{"compound": "ordered AgHgScTe0.5S2.5", "space_group": "P1, #1", "method": "r2SCAN", "calculated minimum direct band gap [eV]": 1.056}
{"compound": "Al1 Ca1 In1 Te4", "space_group": "P4/nbm, #125", "method": "r²SCAN+SOC", "calculated minimum direct band gap [eV]": 1.095}
{"compound": "KClF2", "space_group": "P63/mmc", "method": "GW (G0W0 from PBE)", "calculated minimum direct band gap [eV]": 7.821}
{"compound": "B1 Ga2 In1 N4", "space_group": "R3m, #160", "method": "PBEsol", "calculated minimum direct band gap [eV]": 0.882}
{"compound": "PbBrI", "space_group": "P21/m", "system": "-2% biaxial strain in the (100) plane", "method": "vdW-DF2", "calculated minimum direct band gap [eV]": 2.533}
{"compound": "Mg2 P2 Zn1", "space_group": "P3m1, #156", "method": "HSE06", "calculated minimum direct band gap [eV]": 2.238}
{"compound": "ordered Hf0.5Ti0.5S3", "space_group": "Pm, #6", "method": "AK13", "calculated minimum direct band gap [eV]": 1.207}
{"compound": "Zn3S2Se", "space_group": "R3m", "method": "LDA", "calculated minimum direct band gap [eV]": 1.524}
{"compound": "Al1 Ga1 N3 Sc1", "space_group": "I4mm, #107", "system": "P = 5 GPa", "method": "PBEsol", "calculated minimum direct band gap [eV]": 0.675}
{"compound": "AlB2N2P", "space_group": "I-4m2", "system": "-1.5% uniaxial strain along [001]", "method": "DD-RSH-CAM", "calculated minimum direct band gap [eV]": 2.459}
{"compound": "As2 Cu1 Sc3 Te2", "space_group": "P-4m2, #115", "method": "HSE06", "calculated minimum direct band gap [eV]": 1.662}
{"compound": "B1 Ga1 P2", "space_group": "P3m1, #156", "method": "PBEsol+D3(BJ)", "remark": "doubtful: the gap is so narrow that the bands may be crossed or inverted", "calculated minimum direct band gap [eV]": 0.422}
{"compound": "γ-tellurium dioxide", "measured": "TeO2 (alpha-TeO2 (paratellurite), P41212): smallest direct gap 3.79 eV (powder, diffuse reflectance spectroscopy)", "method": "HSE06", "calculated minimum direct band gap [eV]": 4.471}
{"compound": "Cl1 S1 Sr1 Tl1", "space_group": "R3m, #160", "method": "TASK", "calculated minimum direct band gap [eV]": 4.508}
{"compound": "Ba4BiAsO8", "space_group": "Cmmm", "method": "r²SCAN+D3(BJ)+SOC", "calculated minimum direct band gap [eV]": 2.183}
{"compound": "Cs1 Li1 Na1 S4 Ta1", "space_group": "I-4, #82", "system": "P = 3 GPa", "method": "rev-vdW-DF2", "calculated minimum direct band gap [eV]": 2.576}
{"compound": "GeSi3", "space_group": "P-4m2", "system": "+2.4% uniaxial strain along [100]", "method": "r²SCANh", "calculated minimum direct band gap [eV]": 0.947}
{"compound": "monoclinic AlNbO4", "space_group": "C2/m", "method": "r²SCAN+D3(BJ)", "calculated minimum direct band gap [eV]": 4.266}
{"compound": "TiAuGa", "space_group": "F-43m", "system": "-3.6% biaxial strain in the (001) plane", "method": "HSE06", "calculated minimum direct band gap [eV]": 1.062}
{"compound": "S2 Sb2 Te1", "space_group": "R3m, #160", "method": "optB86b-vdW", "calculated minimum direct band gap [eV]": 0.795}
{"compound": "C5P4", "space_group": "R3c", "system": "at 1 GPa", "method": "B3LYP", "calculated minimum direct band gap [eV]": 3.685}
{"compound": "RbBa2SbO", "space_group": "P4/mmm", "method": "SCAN", "calculated minimum direct band gap [eV]": 0.455}
{"compound": "CuAlTe2", "space_group": "I-42d", "measured": "band gap 2.06 eV", "method": "DD-r²SCANH", "calculated minimum direct band gap [eV]": 2.267}
{"compound": "Cs4Pt2S2TeSe", "space_group": "Cm", "method": "AK13", "calculated minimum direct band gap [eV]": 1.907}
{"compound": "C5 Si4 Ti1", "space_group": "I-4, #82", "method": "v2-sregTM", "calculated minimum direct band gap [eV]": 1.974}
{"compound": "Al1 Ga1 S2 Se1", "space_group": "Cm, #8", "system": "(100) in-plane biaxial strain of -0.5%", "method": "GW (G0W0 from HSE06)", "calculated minimum direct band gap [eV]": 3.689}
{"compound": "beta-tin monotelluride", "system": "uniaxial strain ε = +2% along [110]", "measured": "unstrained SnTe (NaCl type, Fm-3m): band gap 0.18 eV (at L)", "method": "HSE06", "calculated minimum direct band gap [eV]": 0.306, "energy difference ΔE with respect to the unstrained lattice [meV/atom]": 6.174, "stress along the uniaxial loading direction (positive for tension) [GPa]": 2.357}
{"compound": "Ge9 Si5", "space_group": "R3m, #160", "method": "HSE06", "calculated minimum direct band gap [eV]": 1.295}
{"compound": "antifluorite dirubidium oxide", "space_group": "Fm-3m, #225", "method": "mBEEF", "calculated minimum direct band gap [eV]": 2.462}
{"compound": "K2TiCl6 (potassium hexachlorotitanate)", "space_group": "P-3m1, #164", "method": "HSE06", "calculated minimum direct band gap [eV]": 3.358}
{"compound": "InS (indium monosulfide)", "space_group": "Pnnm, #58", "measured": "smallest direct gap 2.58 eV (orthorhombic, single crystal, 10 K, optical absorption)", "method": "HSE06", "remark": "doubtful: the result may owe much to the strain of another method's geometry", "calculated minimum direct band gap [eV]": 2.568}
{"compound": "wurtzite cadmium(II) sulfide", "space_group": "P6_3mc, #186", "measured": "band gap 2.42 eV (bulk)", "method": "HLE16", "calculated minimum direct band gap [eV]": 2.638}